DFT-r2SCAN run on LuCuOS [R-3m] finished: mean atomic volume = 14.7 Å³ per atom
DFT-PBEsol run on L12 CrPt3 [Pm-3m], +1.5% biaxial strain in the (110) plane finished: mean atomic volume = 14.7 Å³ per atom [observed: unstrained CrPt3 (Pm-3m): volume 14.52 Å³/atom (diffraction)]
LDA (VWN) run on Mg3HgSe4 [P-43m], +2.4% biaxial strain in the (111) plane finished: theoretical minimum direct energy gap = 0.962 eV
DFT-r2SCAN run on Ca2Pd2Si [Immm] finished: E_f = -0.79 eV/atom
DFT-PBEsol run on Cu2ZnGeTe4 [I-4] finished: lowest Γ-point phonon frequency excluding acoustic modes (imaginary reported as negative) = 53.03 cm^-1
DFT-HSE06 run on GeS2 [I-42d], +1.5% biaxial strain in the (001) plane finished: ε_⊥ (normal to the (001) plane) = -1.508 %
DFT-r2SCAN run on Mg3ZnSe4 [Amm2], +2% biaxial strain in the (010) plane finished: lowest Γ-point phonon frequency excluding acoustic modes (imaginary reported as negative) = 29.09 cm^-1, average high-frequency dielectric constant = 4.531, directionally averaged long-wavelength refractive index = 2.129
DFT-PBEsol run on Mg4Bi2O [I4/mmm] finished: incompressibility = 57 GPa
HSE12s+SOC run on Ba2MgIn3 [Cm], at 1 GPa finished: theoretical energy gap = 0.00 eV
r²SCAN+D3(BJ)-ATM run on Li2InGaS4 [I-4] finished: mean atomic volume = 21.0 Å³ per atom
DFT-PBEsol run on NaGeP [P63mc] finished: E_f = -0.29 eV/atom
SevenNet-l3i5 (machine-learned potential) run on InMnVBr6 [P312] (remark: without LO-TO splitting) finished: top zone-centre optical mode = 218 cm^-1
DFT-PBEsol run on AlIn3P3Sb [Pm], -1.2% uniaxial strain along [100] (remark: without LO-TO splitting) finished: top zone-centre optical mode = 416 cm^-1
PET-MAD-S 1.6 (machine-learned potential) run on Ga4AsSb3 [Pmm2] finished: E_f = -0.27 eV/atom
optPBE-vdW run on Pd5In [P-6m2] finished: density of states N(E) averaged over approximately E_F ± 0.2 eV = 1.594 states/eV per atom
SevenNet-0 (machine-learned potential) run on ErZnAsO [R-3m] finished: lowest Γ-point phonon frequency excluding acoustic modes (imaginary reported as negative) = 50.98 cm^-1